DFT results

With r2SCAN+U, we obtain for InGaV2O6 [C2/m] a volume of 11 Å³ per atom.
Calculations on CoSbO6P [P2/c] with r2SCAN+U+rVV10 yield a volume of 12 Å³ per atom.
Calculations on KMoO2 [R-3m] with DFT-HSE06 yield a volume of 13 Å³ per atom.
With r2SCAN+rVV10, we obtain for ScSb (scandium monoantimonide) [P63/mmc] a volume of 26 Å³ per atom. In the lab, ScSb (Fm-3m) shows a volume of 25.05 Å³/atom (diffraction).
With DFT-r2SCAN, we obtain for NaLiTe [P4/nmm] a volume of 25 Å³ per atom. In experiments on NaLiTe (Pnma), the volume is 25.07 Å³/atom (diffraction).
Calculations on Zn3Ge3N4 [P1] with DFT-r2SCAN yield a volume of 13 Å³ per atom.
Calculations on Mn3MoNbP5 [P-6m2] with r2SCAN+rVV10 yield a volume of 14 Å³ per atom.
Calculations on TaGa2O5 [P1] with DFT-r2SCAN yield a volume of 12 Å³ per atom.